When ordered La$_2$Si$_{0.5}$Ge$_{0.5}$Br$_2$ [P2/m] is calculated with MACE-MPA-0+D3(BJ) (machine-learned potential), the volume is 33.8 Å³ per atom.
We ran PBEsol on O3-type sodium titanium disulfide and found that its volume is 17.5 Å³ per atom. As measured, it has a volume of 17.87 Å³/atom (diffraction).
When VCrGe2O8 [Imm2] is calculated with MACE-MPA-0 (machine-learned potential), the volume is 10.1 Å³ per atom.
We ran PBEsol on Ge$_4$Nb$_2$TaZr$_3$ [P2/m] and found that its volume is 17.5 Å³ per atom.
When Hf$_5$Te$_6$Ti [P-62m] is calculated with r²SCAN, the volume is 23.1 Å³ per atom.
When Fe4As4Te3Se [P1] is calculated with PBEsol, the volume is 16.9 Å³ per atom.
We ran r²SCAN+D3(BJ) on ordered Hf$_{1.5}$Zr$_{0.5}$SnS$_2$Se$_4$ [Cm] and found that its volume is 24.5 Å³ per atom.
When NaRhF6 [Fm-3m] is calculated with r²SCAN, the volume is 17.5 Å³ per atom.
When Y2ScIn3Se6 [C2/m] is calculated with r²SCAN, the volume is 27.6 Å³ per atom.
When LiTl2TiCl6 [P-3m1] is calculated with PET-OMat-S (machine-learned potential), the volume is 27.0 Å³ per atom.
We ran r²SCAN on ordered Hg$_{0.25}$Zn$_{0.75}$Se [P3m1] and found that its volume is 24.3 Å³ per atom.
When Pb4CdSe2Te3 [Cm] is calculated with PET-OMat-S (machine-learned potential), the volume is 31.8 Å³ per atom.
When chalcopyrite magnesium silicon arsenide is calculated with HSE06, the volume is 23.3 Å³ per atom.
When MoO$_6$UV [Cm] is calculated with PET-OMat-S (machine-learned potential), the volume is 13.2 Å³ per atom.
We ran SOGGA on CuHg$_2$Mg$_{15}$Rh$_3$ [C2/m] and found that its volume is 19.5 Å³ per atom.
We ran PBEsol on Li$_2$Se$_2$SiTe$_2$Zn [C2] and found that its volume is 24.9 Å³ per atom.